orthorhombic Mo2Pd2GeSi (space group Pmc2_1); r2SCAN+D3(BJ)-ATM (remark: doubtful: it includes the strain energy of another functional's geometry); energy of formation -0.3 eV per atom
hexagonal CeSF (space group P6_3/mmc); DFT-LDA; density of states within about 0.2 eV of the Fermi level 3.619 states/eV per atom; spin polarisation near the Fermi level 94.88 %; largest spin moment on one atom 0.915 μB
SrNiSn3 (space group I4mm); GGA-PBEsol; energy of formation -0.5 eV per atom
Ca4PdO6 (space group R-3c); WC (remark: doubtful: it includes the strain energy of another functional's geometry); energy of formation -2.4 eV per atom
monoclinic NiWO4, +1% (010) biaxial strain; GGA-PBEsol; net moment 0.3 μB per atom
β-Si3N4 (space group P6_3/m), -2.4% [0001] uniaxial strain; GGA-PBEsol; lowest optical phonon at the zone centre (negative if imaginary) 179.1 cm⁻¹; mean electronic relative permittivity 4.292; long-wavelength refractive index (mean over directions) 2.072; birefringence (extraordinary less ordinary index) 0.001 [experiment: unstrained Si3N4 (P63/m): electronic permittivity = 4; unstrained Si3N4 (β, P63/m): refractive index = 2.05 (at 589 nm, least principal value)]
orthorhombic Mo5CoPd3Pt (space group Pmm2); r2SCAN meta-GGA; density of states within about 0.2 eV of the Fermi level 0.811 states/eV per atom; spin polarisation near the Fermi level 8.81 %; largest spin moment on one atom 1.556 μB
fergusonite GdNbO4, +2% (001) biaxial strain; HSE06 hybrid DFT (remark: doubtful: the k-points may have missed a band edge, or a crossing of bands); calculated band gap 5.3 eV [experiment: GdNbO4 (C2/c): optical gap = 4.93 eV (from a fit that allows for excitons, at an unstated temperature, by diffuse reflectance, on a powder)]
rhombohedral InGa3As3P (space group R3m); HSE06 hybrid DFT; calculated smallest direct gap 1.228 eV
cubic Pd7Ge (space group Fm-3m); r2SCAN meta-GGA; energy of formation -0.2 eV per atom
trigonal VNb2S3Se3 (space group P3m1), lattice parameters set to TaNb2S3Se3 values; r2SCAN+SOC; calculated band gap 0.0 eV
PbBPO5 (space group P3121), +1.2% biaxial strain in the (10-10) plane; HSE06 hybrid DFT; calculated smallest direct gap 6.072 eV; median energy of the optical transitions 11.63 eV
rhombohedral RbRhSe2 (space group R-3m); GGA-PBEsol; calculated smallest direct gap 0.891 eV
Ni5Au2Sb (space group I4/mmm); r2SCAN meta-GGA; volume 13 Å³ per atom
monoclinic K2CaSnSe4 (space group P2/m); r2SCAN meta-GGA; energy of formation -1.3 eV per atom
orthorhombic V3C (space group Pnma); r2SCAN meta-GGA; density of states within about 0.4 eV of the Fermi level 0.754 states/eV per atom; shear modulus (Hill average) 77.93 GPa; Young's modulus (Hill average) 211.4 GPa; Poisson's ratio (Hill average) 0.356; longitudinal speed of sound in a polycrystal 7.454 km/s; transverse speed of sound in a polycrystal 3.521 km/s
tetragonal MnCu2Zn (space group P4/mmm); HSE12s; density of states within about 0.4 eV of the Fermi level 0.252 states/eV per atom; largest spin moment on one atom 4.378 μB
monoclinic C12H12S4 (space group P2_1/c), at p = 0.5 GPa; PET-MAD-S 1.6+D3(BJ) (machine-learned potential) (remark: without LO-TO splitting); top optical phonon 3107 cm⁻¹
cubic TaMo2 (space group Fd-3m); optB88-vdW; energy of formation 0.1 eV per atom
rhombohedral BaNbP2 (space group R-3m); rev-vdW-DF2 (remark: doubtful: it includes the strain energy of another functional's geometry); energy of formation -0.8 eV per atom
CrAg5 (space group C2/m); r2SCAN meta-GGA; density of states within about 0.4 eV of the Fermi level 0.316 states/eV per atom; largest spin moment on one atom 4.075 μB
VFe2C (space group Pna21), -1.5% uniaxial strain along [100]; GGA-PBEsol; net moment 0.3 μB per atom
trigonal Hf2Co3Si4 (space group P-3m1); PET-OMat-S (machine-learned potential); bulk modulus 140 GPa
tetragonal Cs3RbSe2 (space group P-4m2); HSE06 hybrid DFT; volume 49 Å³ per atom
InGa2AlP2N2 (space group P2), +1% uniaxial strain along [010]; r2SCAN meta-GGA; lattice constant a 5.075 Å; lattice constant b 5.094 Å; lattice constant c 5.088 Å; density 4.688 g/cm³; mean distance to the nearest neighbour 2.106 Å; shortest distance from P to its first shell of neighbours 2.296 Å
rhombohedral PtAu2AgIn2 (space group R3m), at p = 6 GPa; r2SCAN meta-GGA; volume 20 Å³ per atom
hexagonal Sc3CoPb3Ge2 (space group P-62m); HSE06 hybrid DFT; net moment 0.2 μB per atom
rhombohedral Fe3MnSi4 (space group R3); GGA-PBEsol; net moment 0.1 μB per atom
orthorhombic ZnGaF5 (space group Immm); DFT-LDA; calculated band gap 3.8 eV
rhombohedral Ti2CuAl2 (space group R3m); SevenNet-0 (machine-learned potential); bulk modulus 106 GPa
triclinic C3H5NSe2 (space group P-1); HSE06+D3(BJ) (remark: without LO-TO splitting); top optical phonon 3279 cm⁻¹
tetragonal UNiGa5 (space group P4/mmm); DFT-LDA (remark: not the ground state; doubtful); energy of formation -0.3 eV per atom